We ran DFT (PBEsol) on tin in No. 194 and found that its bulk modulus is 42 GPa. As measured, Sn (I41/amd) has a bulk modulus of 58.2 GPa (cast).

When NiPtAgCuAl4 in Pmm2 is calculated with EAM (force field), the bulk modulus is 99 GPa.

When SnGe2O6 in No. 162 is calculated with DFT (PBEsol), the bulk modulus is 212 GPa.

When rhombohedral perovskite lanthanum aluminate is calculated with r2SCAN meta-GGA (remark: doubtful: the cell is unstable against strain in DFT), the bulk modulus is 202 GPa. When LaAlO3 (R-3c) is measured, the bulk modulus is 190 GPa.

We ran PET-OMat-S (machine-learned potential) on TiCrAs2 in No. 26 and found that its bulk modulus is 73 GPa.

We ran SevenNet-0 (machine-learned potential) on CdOsF6 in No. 148 and found that its bulk modulus is 15 GPa.

We ran HSE06 hybrid DFT on PbIn2O4 in Fd-3m and found that its bulk modulus is 132 GPa.

We ran SevenNet-0 (machine-learned potential) on HgMg2Zn2STe4 in P1 and found that its bulk modulus is 40 GPa.

We ran PET-OMAD-S (machine-learned potential) on Hg3STe2 in P3m1 (on the lattice of Cd3STe2) and found that its bulk modulus is 48 GPa.

When Lu3CP in No. 63 is calculated with r2SCAN meta-GGA, the bulk modulus is 100 GPa.

When Sr2LuNbO6 in C2/m is calculated with MACE-MPA-0 (machine-learned potential), the bulk modulus is 137 GPa.

When CrNb3C2N2 in No. 156 is calculated with MACE-MPA-0 (machine-learned potential), the bulk modulus is 292 GPa.

We ran HSE06 hybrid DFT on ordered LaAl0.75In0.25 in No. 12 and found that its bulk modulus is 55 GPa.

We ran MACE-MPA-0 (machine-learned potential) on PtNi2CuAl4 in No. 99 and found that its bulk modulus is 168 GPa.

We ran SevenNet-0 (machine-learned potential) on CuGa2PSe2 in No. 119 and found that its bulk modulus is 67 GPa.

When B3Al5As3Sb5 in No. 160 is calculated with PET-OMat-S (machine-learned potential), the bulk modulus is 63 GPa.

When HfMnIrGe in F-43m is calculated with HSE06 hybrid DFT, the bulk modulus is 221 GPa.

When Pt2Mg3 in No. 164 is calculated with HSE12s, the bulk modulus is 90 GPa.

We ran r2SCAN meta-GGA on SrY2Se4 in No. 10 and found that its bulk modulus is 43 GPa.

We ran MACE-MPA-0 (machine-learned potential) on CoRh2Pd2 in No. 139 and found that its bulk modulus is 202 GPa.

We ran HSE06 hybrid DFT on V3Co2Pt in No. 123 and found that its bulk modulus is 264 GPa.

When MnFe5Ni2 in No. 131 is calculated with MEAM (force field), the bulk modulus is 166 GPa.

When uranium in No. 63 is calculated with r2SCAN meta-GGA, the bulk modulus is 162 GPa. In experiments on it, the bulk modulus is 116 GPa (polycrystal, 298 K, γ-extruded).

When PtAgSn6 in No. 148 is calculated with DFT (PBEsol), the bulk modulus is 65 GPa.